{"formula": "Ba4Y2Fe2O11", "sg": "Pmc21", "experiment": "volume 15.66 Å³/atom (diffraction)", "xc": "HSE06", "volume per atom [Å³ per atom]": 15.6}
{"formula": "tetragonal B2Fe5Ge", "sg": "I4/mcm", "xc": "r²SCAN", "modulus of rigidity [GPa]": 114, "E-modulus [GPa]": 287}
{"formula": "hexagonal S2SnTa", "sg": "P63/mmc", "xc": "r²SCAN", "formation energy from the elements [eV atom⁻¹]": -0.95}
{"formula": "rhombohedral Bi3Se4", "sg": "R-3m", "xc": "rev-vdW-DF2", "magnetic moment [μ_B/atom]": 0.00}
{"formula": "tetragonal GaTcV", "sg": "P4/mmm", "xc": "r²SCAN", "compression modulus [GPa]": 174}
{"formula": "tetragonal AsScTi", "sg": "P4/nmm", "xc": "r²SCAN", "formation energy from the elements [eV atom⁻¹]": -1.12}
{"formula": "ZrPdSn", "sg": "F-43m", "xc": "HSE06", "computed electronic band gap [eV]": 0.67}
{"formula": "orthorhombic KO3P", "sg": "Pnma", "xc": "r²SCAN", "magnetic moment [μ_B/atom]": 0.00}
{"formula": "B2 AlRu", "experiment": "density 7.95 g/cm³ (B2)", "xc": "r²SCAN", "mass per unit volume [g/cm³]": 8.02, "ΔE vs. competing phases [meV atom⁻¹]": -74, "cohesive energy of the solid [eV atom⁻¹]": 5.66, "total DOS at the Fermi energy [per eV per atom]": 0.77}
{"formula": "orthorhombic AlCa2CrO5", "sg": "Ima2", "case": "(010)-oriented surface", "xc": "r²SCAN", "ionization energy [eV]": 4.79}
{"formula": "hexagonal C2GaSnV4", "sg": "P-6m2", "xc": "a learned potential, Reuss's bound at 300 K, on a structure that the potential relaxed and DFT didn't", "K_R (300 K, MLIP) [GPa]": 165.6}
{"formula": "half-Heusler FeTeTi", "xc": "r²SCAN", "energy of the ZrBeSi-type phase relative to this phase [meV atom⁻¹]": 340}
{"formula": "Ca3Si2O7", "sg": "P21/c", "experiment": "density 2.96 g/cm³ (rankinite)", "xc": "r²SCAN", "mass per unit volume [g/cm³]": 2.98, "ΔE vs. competing phases [meV atom⁻¹]": 5, "cohesive energy of the solid [eV atom⁻¹]": 6.26}
{"formula": "orthorhombic BaGeMnS4", "sg": "Fdd2", "xc": "r²SCAN+rVV10", "computed electronic band gap [eV]": 2.14}
{"formula": "orthorhombic Al2Bi2Ho5", "sg": "Cmce", "xc": "r²SCAN+rVV10", "compression modulus [GPa]": 65}
{"formula": "BaGaH5", "sg": "Pmn21", "xc": "HSE06", "computed electronic band gap [eV]": 4.17}